crystal & space group & functional & result & observed \\
\hline
Zr2FeNiSb2 & I-42d & HSE06 & calculated lowest direct bandgap 1.55 eV & - \\
CrSeI & I4_1md, #109 & PBE & calculated lowest direct bandgap 0.67 eV & - \\
Sb(NH3)Cl5 & Cm, #8 & HSE06 & calculated lowest direct bandgap 4.04 eV & - \\
BaTaO2N (barium tantalum oxynitride) & Pmma, #51 & PBE & calculated lowest direct bandgap 0.64 eV & - \\
Cs2BiTaO6 & Fm-3m & HSE06 & calculated lowest direct bandgap 1.32 eV; density 8.55 g/cm^3; ΔE vs. competing phases 249 meV/atom & - \\
NaSr4B3N6 & Im-3m, #229 & HSE06 & calculated lowest direct bandgap 4.00 eV & - \\
BaZr2SnS6 & Pmn2_1, #31 & r2SCAN & calculated lowest direct bandgap 1.24 eV & - \\
scheelite-type hafnium silicate & - & HSE06 & calculated lowest direct bandgap 6.89 eV & - \\
RbGeCl3 (rubidium germanium chloride) & R3c, #161 & HSE06 & calculated lowest direct bandgap 2.70 eV & RbGeCl3 (P21/m): optical gap 3.9 eV (powder, UV-visible absorption edge) \\
GaTeI & P3m1, #156 & HSE06 & calculated lowest direct bandgap 1.73 eV & - \\
La2SeS2 & Pnma, #62 & HSE06 & calculated lowest direct bandgap 1.49 eV & - \\
EuSiO3 (europium(II) metasilicate) & P2_12_12_1, #19 & PBE & calculated lowest direct bandgap 0.12 eV & - \\
Cs2CuF6 & I4/mmm & HSE06 & calculated lowest direct bandgap 2.15 eV & - \\
LiAg2F4 & I-42m, #121 & r2SCAN & calculated lowest direct bandgap 0.33 eV & - \\
BaSrTi2O6 (BST50) & Fm-3m, #225 & HSE06 & calculated lowest direct bandgap 3.27 eV & BaSrTi2O6 (alloy, Pm-3m): smallest direct gap 3.96 eV (film, optical transmittance) \\
LiTaF6 (lithium hexafluorotantalate) & R-3, #148 & r2SCAN+rVV10 & calculated lowest direct bandgap 7.16 eV & - \\